First-principles data

r2SCAN+rVV10 run on CsZnBiSb in I4/mmm finished: magnetic moment = 0.00 μB/atom
Boltzmann equation in PET-MAD, on a structure that the potential relaxed and DFT didn't run on MgAl2TiO6 in R3, temperature: 300, grain: 20 finished: mean lattice thermal conductivity in grains of 20 nm at 300 K by the Boltzmann equation in a learned potential = 5.29 W/(m K)
Boltzmann equation in r2SCAN+rVV10 run on Be3Al9C3N7 in R3m, temperature: 300 finished: mean lattice thermal conductivity in r2SCAN with dispersion forces at 300 K = 57.1 W/(m K), lattice thermal conductivity in its worst direction at 300 K by the Boltzmann equation in r2SCAN = 40.71 W/(m K), ratio of the best direction's lattice thermal conductivity to the worst's at 300 K by the Boltzmann equation in r2SCAN = 1.60, mean width of the phonons, as a share of their frequency, at 300 K by the Boltzmann equation in r2SCAN = 0.64 %, share of the lattice thermal conductivity that is tunnelling between modes at 300 K by the Boltzmann equation in r2SCAN = 1.03 %
DFT (r2SCAN) run on TaWN2 in Pnma finished: magnetic moment = 0.00 μB/atom
Boltzmann equation in r2SCAN+U run on MgNiPt2O6 in R3, temperature: 300 finished: mean width of the phonons, as a share of their frequency, at 300 K by the Boltzmann equation in r2SCAN+U = 0.80 %, share of the lattice thermal conductivity that is tunnelling between modes at 300 K by the Boltzmann equation in r2SCAN+U = 0.75 %
DFT (r2SCAN) run on ZrZn in Pm-3m finished: volume = 18.4 Å³/atom [measured: volume = 18.56 Å³/atom (diffraction)]
DFT (r2SCAN) run on Al2Ti3Si2O13 in P312 finished: hydrostatic piezoelectric coefficient = 0.0 pC/N, largest piezoelectric shear coefficient = 1.2 pC/N, largest coupling of a shear thickness vibration = 0.0 %
r2SCAN+U run on iron(III) antimonate in Pbcn finished: bulk modulus = 177 GPa
Boltzmann equation in PET-MAD, on a structure that the potential relaxed and DFT didn't run on Na4PdPtO4 in Pmmm, temperature: 300 finished: mean lattice thermal conductivity at 300 K by the Boltzmann equation in a learned potential = 15.53 W/(m K), lattice thermal conductivity in its best direction at 300 K by the Boltzmann equation in a learned potential = 34.41 W/(m K), lattice thermal conductivity in its worst direction at 300 K by the Boltzmann equation in a learned potential = 3.82 W/(m K), ratio of the best direction's lattice thermal conductivity to the worst's at 300 K by the Boltzmann equation in a learned potential = 9.00, mean lattice thermal conductivity with one isotope of each element at 300 K by the Boltzmann equation in a learned potential = 15.73 W/(m K), mean width of the phonons, as a share of their frequency, at 300 K by the Boltzmann equation in a learned potential = 1.49 %
r2SCAN+U run on Cs3MoO4 in Pnma finished: magnetic moment = 0.00 μB/atom
DFT (r2SCAN) run on NiCuAl3 in Cmcm, spin-orbit: if heavy finished: resistivity at 300 K of a square wire 8 nm wide in r2SCAN, with any correction for spin-orbit coupling = 17.9 μΩ cm
DFT (r2SCAN) run on Cs2TlIBr2 in P-3m1 finished: formation energy = -1.57 eV/atom
r2SCAN+DMFT at 600 K run on MgFeAlO4 in Imma, double counting: following, kelvin: 600 finished: magnetic ions' share of the states at the poorer edge of the gap by DMFT, taken as 0 if there is no gap or a wide band sets it = 44 %
r2SCAN+rVV10 run on Ca2(O2)F2(11-2) slab in P-1 finished: surface energy = 0.77 J/m2
DFT (r2SCAN) run on LaAlS3 in Pnma finished: magnetic moment = 0.00 μB/atom
hybrid DFT (HSE06) run on Cs2Al7Sb5 in P-4m2 finished: volume = 31.9 Å³/atom
r2SCAN+U run on Cu3WO6 in Ia-3 finished: density = 7.18 g/cm³, energy above competing phases = 67 meV/atom [measured: Cu3WO6 (Pa-3): density = 6620 kg/m³]
rev-vdW-DF2 run on CsBe2SbF8 in P-3 finished: theoretical band gap = 4.86 eV
hybrid DFT (HSE06) run on ordered Mg0.5Hg0.5S in C2/m finished: magnetic moment = 0.00 μB/atom
Eliashberg theory (on r2SCAN's linear response, with PBEsol's spin-orbit correction) run on ScTi2W2MoC6 in R3m, spin-orbit: if heavy finished: coherence length without defects in r2SCAN, with any correction for spin-orbit coupling = 70 nm, spread of the superconducting gap over the Fermi surface in r2SCAN, with any correction for spin-orbit coupling = 85 %, product of λ and the phonons' mean square energy in r2SCAN, with any correction for spin-orbit coupling = 956 meV²
DFT (r2SCAN) run on CaSc3O2N2 in Cmmm finished: magnetic moment = 0.00 μB/atom
DFT (r2SCAN) run on Hf2TiIr3Zn3 in Cmcm finished: shear modulus = 76 GPa, Young's modulus = 200 GPa
DFT (r2SCAN) run on aluminum nitride in P6_3mc finished: bulk modulus = 73 GPa [measured: AlN (wurtzite, P63mc): bulk modulus = 210 GPa (300 K, adiabatic, derived from single-crystal stiffnesses)]
DFT (r2SCAN) run on Ba3Sc2O6 in I4/mmm finished: magnetic moment = 0.00 μB/atom